Simulation summary

Ba3Y2O5F2 [I4/mmm] by PBE0 → theoretical lowest direct bandgap 6.053 eV
Hf2SnSiO8 [I-4m2], -3% biaxial strain in the (110) plane by DFT-r2SCAN → mean atomic volume 12 Å3/atom
TaW2Mo3N6 [P3m1] by PET-OMAD-S (machine-learned potential) → modulus of rigidity (Hill average) 51.39 GPa, VRH-averaged elastic modulus E 144.5 GPa, elastic tensor component C11 278.5 GPa, elastic tensor component C12 183.3 GPa, elastic tensor component C13 262.3 GPa, elastic tensor component C33 561.4 GPa
InGaAl2N4 [I-4] by GW (G0W0 from PBE) → theoretical lowest direct bandgap 3.480 eV
ordered Hf0.25Ti0.75Si [Pmmm], at p = 2.5 GPa by DFT-PBEsol → DOS near EF (about ±0.2 eV) 0.498 states/eV per atom
Zr2TaN3 [P-3m1] by DFT (LDA) → DOS near EF (about ±0.2 eV) 0.374 states/eV per atom
SnGeSi2O8 [P1], -3% (001) biaxial strain by DFT-PBE → mean atomic volume 16 Å3/atom
ZnSnO2 [P4mm] by rev-vdW-DF2 → cell length a 3.882 angstrom, unit-cell edge length c 4.580 angstrom, calculated density 5.198 g cm⁻³, average nearest-neighbor distance 2.072 angstrom
HfSiO4 [Pmn21] by MACE-MPA-0 (machine-learned potential) → ΔEf -3.1 eV atom⁻¹; vs experiment: HfSiO4 (I41/amd): formation enthalpy = -2050 kJ/mol, or -3.542 eV/atom (powder, 298 K, drop solution calorimetry)
SbReVO6 [P21] by PBE+U → mean atomic volume 14 Å3/atom
hcp Ag [P63/mmc], -1.2% (0001) biaxial strain by DFT-PBEsol → DOS near EF (about ±0.2 eV) 0.291 states/eV per atom, Fermi-surface average of vF 13.24 10⁵ m/s
Ge3Si [P3m1], +1.5% biaxial strain in the (0001) plane by rev-vdW-DF2 → theoretical energy band gap 0.0 eV
β-pyrochlore RbOs2O6, uniaxial strain ∥ [001]: +3% by DFT-PBE → DOS near EF (about ±0.4 eV) 0.613 states/eV per atom
TiHfCN [R3m], +3.6% uniaxial strain along [1-100] by DFT-PBE → mean transverse strain ε_trans -0.701 %
ordered Mg0.5Zn0.5O [P3m1] by DFT (LDA) → electron band mass 0.24 mₑ
InAlN2 [P3m1], on the lattice of GaAlN2 by DFT-PBE (remark: doubtful) → mean high-frequency relative permittivity 5.864, isotropically averaged refractive index n(λ → ∞) 2.421